[PBEsol] tetragonal intermetallic Ca2Rh (No. 139) (remark: without LO-TO splitting): highest Γ-point phonon frequency = 224 cm⁻¹
[r2SCAN] monoclinic Pb2S3Sn2Te (No. 8): formation energy = -0.48 eV per atom
[AM05] trigonal intermetallic Fe5Ga (No. 164): DOS near EF (about ±0.2 eV) = 0.802 states/eV per atom, spin polarization near the Fermi level = -31.98 %, maximum spin magnetic moment on a single atom = 2.405 μ_B
[r2SCAN] tetragonal beryllium tin lead arsenide Be2SnPbAs4 (No. 82), at 2 GPa: theoretical min. direct gap = 0.452 eV
[HSE06] monoclinic intermetallic CoIrPt4Al8 (No. 12), -0.8% biaxial strain in the (010) plane: DOS near EF (about ±0.4 eV) = 0.128 states/eV per atom, energy relative to the unstrained structure = 2.029 meV per atom, mean in-plane stress σ∥ (positive = tensile) = -2.802 GPa
[LAK] orthorhombic As3Cu4La4P (No. 44): DOS near EF (about ±0.4 eV) = 0.579 states/eV per atom
[r2SCAN] trigonal AsSbZn (No. 156): DOS near EF (about ±0.2 eV) = 0.364 states/eV per atom, average Fermi velocity = 9.418 10⁵ m/s
[MACE-MPA-0 (machine-learned potential)] tetragonal intermetallic LaAuAg (No. 107): incompressibility = 62 GPa
[r2SCAN] Ag (Pm-3n): average volume per atom = 17.8 Å^3/atom [experimental value: Ag (Fm-3m): volume 17.05 Å³/atom (293 K, diffraction)]
[rVV10] triclinic C4H5BrN2O (No. 2), -1% biaxial strain in the (001) plane (remark: doubtful): electron effective mass m* = 3.60 m_e
[vdW-DF3-opt1] monoclinic strontium calcium phosphide SrCaP4 (No. 5), at 2 GPa (remark: doubtful: the k-mesh, or the interpolation on it, may be too coarse): DOS near EF (about ±0.2 eV) = 0.273 states/eV per atom
[r2SCAN] Sr2SiTeSe3 (P21/m): average volume per atom = 29.6 Å^3/atom
[HSE06] monoclinic lead cadmium sulfide PbCd3S4 (No. 6), +2.25% biaxial strain in the (001) plane: largest S–ligand distance in the first coordination shell = 2.958 angstrom, ε⊥ (normal to the (001) plane) = -3.027 %
[evGW0@r2SCAN] monoclinic strontium titanium oxide SrTi3O7 (No. 11), +1% uniaxial strain along [100]: theoretical electronic band gap = 4.84 eV
[PBEsol] monoclinic hafnium zirconium chromium carbide HfZr2CrC4 (No. 12): DOS near EF (about ±0.2 eV) = 0.376 states/eV per atom, spin polarization near the Fermi level = 44.52 %, maximum spin magnetic moment on a single atom = 1.491 μ_B
[PBEsol] hexagonal manganese iron germanide MnFe6Ge6 (No. 191): average volume per atom = 12.8 Å^3/atom
[r2SCAN] orthorhombic rubidium mercury scandium telluride RbHg2ScTe4 (No. 23): electron effective mass m* = 0.59 m_e
[PET-MAD-S 1.6 (machine-learned potential)] LiAg2SbCl6 (R3): lowest zone-center optical phonon frequency (negative if imaginary) = 26.17 cm⁻¹
[PBEsol+D3(BJ)] Ga7AlTeSe7 (P3m1) (remark: doubtful: it includes the strain energy of another functional's geometry): formation energy = -0.47 eV per atom
[mBJ] orthorhombic calcium magnesium sulfide Ca3MgS4 (No. 65): median optical transition energy E_med = 7.303 eV
[HSE06] tetragonal zinc cobalt selenide ZnCoSe2 (No. 115) (remark: not the ground state; doubtful): theoretical electronic band gap = 1.06 eV
[HSE06] hexagonal intermetallic MgYPd (No. 189): theoretical electronic band gap = 0.00 eV
[PBEsol] orthorhombic intermetallic Mo4Co3Ir (No. 25): formation energy = -0.08 eV per atom
[MACE-MPA-0 (machine-learned potential)] tetragonal intermetallic NbCr4Al3 (No. 123): incompressibility = 130 GPa